Computed values

When HfSe$_{2}$Te$_{2}$Zr [P3m1] is calculated with rVV10, the bulk modulus is 31 GPa. We ran DFT-LDA on Al$_{3}$NiRu$_{2}$ [P-3m1] (biaxial ε$_{∥}$ = +3%, (0001) plane) and found that its calculated band gap is 0.0 eV. We ran rVV10 on S$_{3}$Se$_{3}$Sn$_{2}$Zr [P3m1] (biaxial ε$_{∥}$ = -1%, (0001) plane) and found that its calculated smallest direct gap is 0.676 eV. We ran HSE06 hybrid DFT on Li3CeBi2 [P-3m1] (+1.5% biaxial strain in the (10-10) plane, other dimensions held) and found that its calculated band gap is 0.3 eV. We ran DFT-LDA on Ta$_{5}$W [P-3m1] and found that its volume is 17 Å³/atom. We ran GGA-PBEsol on CoSn4 [Ccce] (on the lattice of AuSn4) (remark: without LO-TO splitting) and found that its highest zone-center phonon is 148 cm-1. We ran DFT-LDA on AlCdGaSe$_{3}$Te [P1] (biaxial ε$_{∥}$ = +1.5%, (100) plane) and found that its energy relative to the unstrained cell is 2.716 meV/atom and its mean in-plane stress, positive in tension is 1.081 GPa. We ran GGA-PBEsol on AgAu$_{4}$Sn$_{3}$ [Pmm2] (under uniaxial strain of -1% in the [001] direction) and found that its lowest optical phonon at the zone centre (negative if imaginary) is 24.63 cm⁻¹. We ran PBEsol+D3 on AsMgRb [P4/nmm] and found that its calculated smallest direct gap is 1.253 eV. We ran SCAN on β-HTa$_{2}$ and found that its calculated band gap is 0.0 eV. We ran GGA-PBEsol on Cs4Cu4Te3Se [Cm] (-3% uniaxial strain along [100]) and found that its volume is 39 Å³/atom. When HgMg$_{2}$O$_{6}$Zn$_{3}$ [C2] is calculated with r2SCAN meta-GGA, the formation energy is -1.7 eV/atom. When As$_{4}$Cd$_{3}$HgSb$_{4}$ [R3m] (biaxial ε$_{∥}$ = +1.5%, (0001) plane) is calculated with r2SCAN-L, the density of states within about 0.4 eV of the Fermi level is 0.344 states/eV per atom and the mean in-plane stress, positive in tension is 0.913 GPa. When RbLiCaSe₂ [I4̄m2, tetragonal] is calculated with PET-OMAD-S (machine-learned potential), the lowest optical phonon at the zone centre (negative if imaginary) is 30.36 cm⁻¹. We ran PET-OMAD-S (machine-learned potential) on TaRe2MoP4 [P3m1] and found that its bulk modulus is 234 GPa. We ran GLLB-SC on vacancy-ordered double perovskite Br$_{6}$Cs$_{2}$Te (lattice fixed to that of Cs$_{2}$TeCl$_{6}$) and found that its calculated band gap is 3.1 eV. When unstrained Br6Cs2Te (Fm-3m) is measured, the optical gap is 2.2 eV (optical).